Simulation summary

* Zn8SSe7 in P3m1: PBEsol volume 22.0 Å³ per atom
* Cr3N2 in R-3m, No. 166, ε_[1-100] = -2.4%, uniaxial: HSE06 volume 8.4 Å³ per atom
* SrGaAlSe4 in P4/nbm, No. 125: PBEsol+D3 volume 25.5 Å³ per atom
* metallic silver, ε_[111] = +1.6%, uniaxial: EAM (force field) volume 17.2 Å³ per atom; vs experimental value: unstrained Ag (Fm-3m): volume = 16.87 Å³/atom (diffraction)
* La3SnO in Pm-3m, No. 221, -1.6% (001) biaxial strain: r²SCAN volume 25.4 Å³ per atom
* Mn3Co in P6_3/mmc, No. 194: SevenNet-0 (machine-learned potential) volume 10.6 Å³ per atom
* Nb4Pt in Fmmm, No. 69: r²SCAN volume 17.4 Å³ per atom
* ZnNiCu in Imma, No. 74: PET-OMat-S (machine-learned potential) volume 12.8 Å³ per atom
* AlB2N3 in P-4m2, No. 115, under 1.5 GPa: HSE06 volume 7.2 Å³ per atom
* sodium hydroselenide in P2_1/m, No. 11: r²SCAN volume 19.2 Å³ per atom
* beta1-Cu3Al in Fm-3m, -1% uniaxial strain along [001]: PBEsol volume 12.0 Å³ per atom
* Sr2Cu in I4/mcm, No. 140: PET-MAD-S 1.6 (machine-learned potential) volume 35.9 Å³ per atom